crystal	symmetry	system	measured	method	remark	result
tetragonal Mo2B	I4/mcm	-	band gap 0 eV (a metal, no gap)	TPSS	-	calculated E_g 0.00 eV
Sr2TiFeO6	Fm-3m, no. 225	-	-	r²SCAN	-	cell volume per atom 11.6 Å3/atom
ZrGeO4	Cmmm	-	-	WC	-	CBM effective mass 0.35 m_e
NbTiAl10	P312, no. 149	-	-	GGA-PBEsol	-	mean density of states in a window of roughly ±0.4 eV centred on E_F 0.613 states/eV per atom
BaGeAs2	P3m1, no. 156	-	-	GGA-PBE	doubtful	mean density of states in a window of roughly ±0.2 eV centred on E_F 0.522 states/eV per atom
SrCaMn2O6	P4/mmm, no. 123	-	-	r²SCAN	not the ground state; doubtful: it includes the strain energy of another functional's geometry	ΔH_f -2.57 eV/atom
Al2AsBi	P3m1	-	-	r²SCAN	-	bulk elastic modulus 56 GPa
FePdNiPt	P4/mmm	+2.4% biaxial strain in the (001) plane	-	GGA-PBEsol	-	magnetization M 1.12 μB per atom
Fe2CoPd2	I4mm, no. 107	-	-	PET-OMat-S (machine-learned potential)	-	lowest zone-centre optic mode frequency (negative when imaginary) 101.8 cm^-1
IrNiSi	F-43m	-	-	GGA-PBEsol	-	mean density of states in a window of roughly ±0.2 eV centred on E_F 0.813 states/eV per atom; Fermi-surface average of v_F 3.635 10⁵ m/s
GaB2P3	I-4m2, no. 119	-	-	GGA-PBEsol	-	hole conductivity effective mass (directional harmonic mean) 0.255 m_e
NaNiInF6	P321, no. 150	-	-	r²SCAN	-	magnetization M 0.22 μB per atom
Sn2CuO3	Cmm2, no. 35	-	-	SevenNet-0 (machine-learned potential)	-	cell volume per atom 17.9 Å3/atom
Sb2IrAlO6	Pmm2, no. 25	-	-	rev-vdW-DF2	-	theoretical density 7.688 g cm⁻³; average nearest-neighbor distance 1.972 Å; a-axis lattice constant 3.849 Å; unit-cell edge length b 7.565 Å; c-axis lattice parameter 4.144 Å; mean bond length between the Ir site and its 5 nearest neighbours 2.009 Å
AlB2-type NbB2	-	-	band gap 0 eV (a metal, no gap)	SCAN	-	calculated E_g 0.00 eV
Sc5InN6	P-3m1	-	-	GGA-PBEsol	-	calculated lowest direct bandgap 1.149 eV
MnAlF5	Cmcm, no. 63	alternating spin-up and spin-down (001) planes	-	optB86b-vdW+U	doubtful: it includes the strain energy of another functional's geometry	energy relative to the FM-initialized state -0.19 meV per Mn atom
Li2SnWO6	P4/m, no. 83	at p = 5 GPa	-	HSE06	-	calculated E_g 3.62 eV
filled skutterudite LaFe4P12	-	-	volume 14.13 Å³/atom (diffraction)	LDA	-	cell volume per atom 13.5 Å3/atom
MoFeB	P-62m, no. 189	constrained to the NbFeB lattice	-	GGA-PBEsol	doubtful	highest spin moment of any atom 1.152 μB
Ru2Pt	P6_3/mmc, no. 194	-	-	GGA-PBEsol	-	ΔH_f 0.02 eV/atom
KBiHf2O6	Amm2, no. 38	at p = 5 GPa	-	GGA-PBEsol	-	distance from Hf to its farthest first-shell neighbor 2.107 Å; ΔV/V_0 -3.067 %
cubic BaTiO3	Pm-3m	at 4.5 GPa	BaTiO3 (cubic perovskite, Pm-3m) at ambient pressure: density 6 g/cm³; BaTiO3 (perovskite (E2_1), Pm-3m) at ambient pressure: a = 3.98 Å (indexed as cubic perovskite type)	GGA-PBE	-	a-axis lattice constant 3.986 Å; theoretical density 6.116 g cm⁻³; average nearest-neighbor distance 2.158 Å; d_min(Ba–first shell) 2.818 Å; distance from Ba to its farthest first-shell neighbor 2.818 Å; ΔV/V_0 -2.564 %
1T-SnSe2	-	-	a = 3.83 Å (CdI2-type layered, single crystal, HRTEM), density 6.01 g/cm³ (trigonal)	PBE+D3(BJ)	-	a-axis lattice constant 3.841 Å; c-axis lattice parameter 6.002 Å; theoretical density 5.989 g cm⁻³; average nearest-neighbor distance 2.732 Å
Zr3Ge3N8	C2, no. 5	-	-	r²SCAN	-	d_min(Zr–first shell) 2.019 Å; distance from Zr to its farthest first-shell neighbor 2.189 Å
Hf3CN2	C2/m, no. 12	(001)-plane biaxial strain: -1%	-	r²SCAN	-	cell volume per atom 11.6 Å3/atom
In2NAs	P3m1, no. 156	(0001)-plane biaxial strain: -1%	-	PBE+D3	-	cell volume per atom 21.8 Å3/atom
Zn3O2Te	Imm2, no. 44	-	-	GGA-PBE	-	cell volume per atom 16.6 Å3/atom
LiH	Fm-3m, no. 225	-	electronic permittivity 3.6 (low temperature), refractive index 1.9847 (at 589.2 nm, 298 K, prism refraction)	GGA-PBE	-	one-third of the trace of the high-frequency dielectric tensor 4.404; static refractive index n(0) averaged over directions 2.099; birefringence n_∥ − n_⊥ relative to the optic axis 0.000
ScBiFe2O6	R3	spins ferromagnetic	-	MS2	-	mean density of states in a window of roughly ±0.2 eV centred on E_F 0.632 states/eV per atom; spin polarization near E_F -99.27 %; highest spin moment of any atom 1.046 μB
cotunnite-type PbF2	-	(010)-plane biaxial strain: -1%	-	GGA-PBEsol	-	distance from Pb to its farthest first-shell neighbor 2.616 Å; relative change in the (010) interplanar spacing 0.884 %
NaLiCu2Se2	P4mm	-3% uniaxial strain along [001]	-	GGA-PBEsol	-	a-axis lattice constant 3.945 Å; c-axis lattice parameter 6.576 Å; theoretical density 5.112 g cm⁻³; average nearest-neighbor distance 2.597 Å; d_min(Li–first shell) 2.827 Å; distance from Li to its farthest first-shell neighbor 2.991 Å